compound, space group, method, remark, result, measured
VNb2CN2, "P3m1, No. 156", PET-MAD-S 1.6 (machine-learned potential), -, C44 164.3 GPa; Poisson's ratio (Hill) 0.207; longitudinal wave speed cL in a polycrystal 8.419 km s⁻¹; S-wave velocity of the polycrystalline material 5.119 km s⁻¹; Debye temperature (elastic) 772.3 K, -
Mn2Co5Ni, "P4/mmm, No. 123", PET-OMat-S (machine-learned potential), -, C44 153.0 GPa; Poisson's ratio (Hill) 0.151; longitudinal wave speed cL in a polycrystal 5.349 km s⁻¹; S-wave velocity of the polycrystalline material 3.431 km s⁻¹; Debye temperature (elastic) 507.4 K, -
TiWTe8, "P422, No. 89", PET-OMat-S (machine-learned potential), -, C44 11.23 GPa, -
Li2TaNbO6, "R-3, No. 148", SevenNet-l3i5 (machine-learned potential), -, C44 95.83 GPa; Poisson's ratio (Hill) 0.244; longitudinal wave speed cL in a polycrystal 6.594 km s⁻¹; S-wave velocity of the polycrystalline material 3.838 km s⁻¹; Debye temperature (elastic) 569.4 K, -
YPd2Si2, "I4/mmm, No. 139", PET-MAD-S 1.6 (machine-learned potential), -, C44 77.17 GPa; Poisson's ratio (Hill) 0.308; longitudinal wave speed cL in a polycrystal 5.399 km s⁻¹; S-wave velocity of the polycrystalline material 2.845 km s⁻¹; Debye temperature (elastic) 368.8 K, -
SiSSe, "P3m1, No. 156", PET-OMat-S+D3(BJ) (machine-learned potential), -, C44 9.65 GPa; Poisson's ratio (Hill) 0.284, -
LiInTi2O6, "R3, No. 146", SevenNet-0 (machine-learned potential), -, C44 46.82 GPa; Poisson's ratio (Hill) 0.300; longitudinal wave speed cL in a polycrystal 6.466 km s⁻¹; S-wave velocity of the polycrystalline material 3.458 km s⁻¹; Debye temperature (elastic) 514.7 K, -
ScCu2AlO4, "P312, No. 149", SevenNet-0 (machine-learned potential), -, C44 26.57 GPa; Poisson's ratio (Hill) 0.329; longitudinal wave speed cL in a polycrystal 6.657 km s⁻¹; S-wave velocity of the polycrystalline material 3.358 km s⁻¹; Debye temperature (elastic) 494.8 K, -
wurtzite InSb, P63mc, PET-OMat-S+D3(BJ) (machine-learned potential), -, C44 13.55 GPa; Poisson's ratio (Hill) 0.307; HV (empirical estimate) 2.520 GPa; longitudinal wave speed cL in a polycrystal 3.274 km s⁻¹; S-wave velocity of the polycrystalline material 1.728 km s⁻¹; Debye temperature (elastic) 175.6 K, "InSb (F-43m): Poisson's ratio = 0.298 (isotropic average of measured elastic constants), Knoop hardness = 2.2 GPa, longitudinal speed of sound = 3.7 km/s, transverse speed of sound = 1.91 km/s (293 K), Debye temperature = 208 K (from elastic constants)"
Al2PAs, R3m, PET-OMAD-S (machine-learned potential), -, C44 33.56 GPa, -
CrMnPGe, "P3m1, No. 156", PET-OMat-S (machine-learned potential), not the ground state, C44 156.0 GPa; Poisson's ratio (Hill) 0.212; longitudinal wave speed cL in a polycrystal 5.740 km s⁻¹; S-wave velocity of the polycrystalline material 3.472 km s⁻¹; Debye temperature (elastic) 485.9 K, -
Zn2NCl, "P3m1, No. 156", PBE+D3(BJ), doubtful, C44 6.42 GPa; Poisson's ratio (Hill) 0.345, -